Calculated properties

[GFN1-xTB (tight binding)] NbMoSe3S [P3m1, trigonal], -3% biaxial strain in the (0001) plane (remark: doubtful: it relaxed to a cell whose proportions differ from the given one's by over 8%): mean atomic volume = 17.3 Å^3/atom
[MACE-MPA-0+D3(BJ) (machine-learned potential)] VAsO5 [P-1, triclinic] (remark: doubtful: it relaxed to a cell whose proportions differ from the given one's by over 8%): mean atomic volume = 16.0 Å^3/atom; vs measured: VAsO5 (P21/c): volume = 11.92 Å³/atom (298 K, diffraction)
[Stillinger-Weber (force field)] CdS [P63mc, hexagonal], at 1.5 GPa: mean atomic volume = 24.2 Å^3/atom; vs measured: CdS (F-43m) at ambient pressure: volume = 24.81 Å³/atom (diffraction)
[GGA-PBEsol] In3GaSe4 [I422], +2.4% biaxial strain in the (110) plane: mean atomic volume = 26.2 Å^3/atom
[GGA-PBE] LaRh3B [Pm-3m], at 4 GPa: mean atomic volume = 15.4 Å^3/atom; vs measured: LaRh3B (Pm-3m) at ambient pressure: volume = 15.42 Å³/atom (diffraction)
[r2SCAN+rVV10] luzonite-type In3GaAs4 [P-43m]: mean atomic volume = 26.7 Å^3/atom
[DFT-LDA] Ta2O5 [I4/mmm]: mean atomic volume = 18.5 Å^3/atom; vs measured: Ta2O5 (Pmmm): volume = 12.73 Å³/atom (diffraction)
[GGA-PBE] BaCaZr2O6 [P4/mmm, tetragonal], at 3 GPa: mean atomic volume = 14.4 Å^3/atom
[SevenNet-0 (machine-learned potential)] Ti3AlC [Pm-3m], at 2 GPa: mean atomic volume = 14.4 Å^3/atom
[r2SCAN+D4] Bi2OSBr2 [P-4m2]: mean atomic volume = 23.6 Å^3/atom
[GGA-PBEsol] Li4Rh2CdPb [R3m, rhombohedral]: mean atomic volume = 15.5 Å^3/atom
[GGA-PBE] NbW3CrN5 [P3m1, trigonal], -0.5% biaxial strain in the (0001) plane: mean atomic volume = 10.0 Å^3/atom